{"formula": "Mg on a BP(001) substrate", "xc": "r²SCAN", "interface energy [J/m²]": 0.481}
{"formula": "CoZn on top of ZrO2", "xc": "r²SCAN", "remark": "a learned potential made the glass; this method failed a lab check: effective work function on HfO₂", "effective work function [eV]": 3.83}
{"formula": "NaInSe2(11-20) deposited on MoSe2(0001), coincidence cell 2", "xc": "r2SCAN+rVV10", "work of separation [J/m²]": 0.293, "shortest distance across [Å]": 3.41, "interface dipole [eV]": -0.0849}
{"formula": "RbLaO2(10-14) deposited on trigonal La2O3(01-11)", "xc": "r2SCAN+rVV10", "work of separation [J/m²]": 0.834, "shortest distance across [Å]": 2.39, "interface dipole [eV]": -1.62}
{"formula": "Cc Cu2GeS3(010) on Fd-3m Y2Ti2O7(110)", "xc": "r2SCAN+rVV10", "work of separation [J/m²]": 0.874, "shortest distance across [Å]": 1.81, "interface dipole [eV]": 1.05}
{"formula": "Fm-3m SrO(100) on I4/mmm SrO2(001)", "xc": "r2SCAN+rVV10 with HSE06 band edges", "valence offset (film less substrate) [eV]": 0.460, "conduction offset (film less substrate) [eV]": 0.530}
{"formula": "In(001) deposited on Cu15Si4(110), coincidence cell 4", "xc": "r2SCAN+rVV10", "work of separation [J/m²]": 2.02, "shortest distance across [Å]": 2.54, "contact potential [eV]": -0.326}
{"formula": "In0.9375Al0.0625P/In0.5Ga0.5As on InP(001)", "xc": "HSE06 + spin-orbit coupling", "electron barrier from the first layer into the second [eV]": -0.379, "hole barrier from the first layer into the second [eV]": -0.452, "theoretical first layer's gap [eV]": 1.48, "theoretical second layer's gap [eV]": 0.652}
{"formula": "Au on an In2AsP(110) substrate", "xc": "r²SCAN", "interface energy [J/m²]": 0.502}
{"formula": "FeB2", "sg": "Pnma", "xc": "r²SCAN", "volume [Å³ per atom]": 7, "lab value": "FeB2 (P6/mmm): volume = 8.12 Å³/atom (diffraction)"}
{"formula": "interface of InGaAs (In fraction 0.125) with Al0.75Ga0.25As0.75P0.25, coherently strained to (001)-oriented GaAs", "xc": "HSE06 + spin-orbit coupling", "electron barrier from the first layer into the second [eV]": 0.264, "hole barrier from the first layer into the second [eV]": 0.567, "theoretical first layer's gap [eV]": 1.09, "theoretical second layer's gap [eV]": 1.92}
{"formula": "Pm-3m SmRh(110) on F-43m AlAs(110)", "xc": "r2SCAN+rVV10", "shortest distance across [Å]": 2.38, "interface dipole [eV]": -0.952}